| Crystal | Symmetry | System | Theory | Result | measured |
|---|---|---|---|---|---|
| wurtzite cadmium telluride | - | uniaxial [1-100] strain of +0.5% | PBEsol | cell volume per atom 33.9 Å³ per atom | unstrained CdTe (F-43m): volume = 34.01 Å³/atom (diffraction) |
| Mo6Ta | Fmmm, orthorhombic | uniaxial [010] strain of +1% | PBE | longest Mo bond length in the first coordination shell 3.240 Å; mean ε_trans -0.297 % | - |
| In2Ge2O7 | Fd-3m | - | PBE0@PBE | theoretical minimum vertical band gap 3.821 eV | In2Ge2O7 (C2/m): band gap = 4.43 eV |
| zirconium tetrabromide | P2/c, monoclinic | (001) in-plane biaxial strain of +3%, no out-of-plane cell relaxation | HSE06@PBE | theoretical band gap 4.29 eV | - |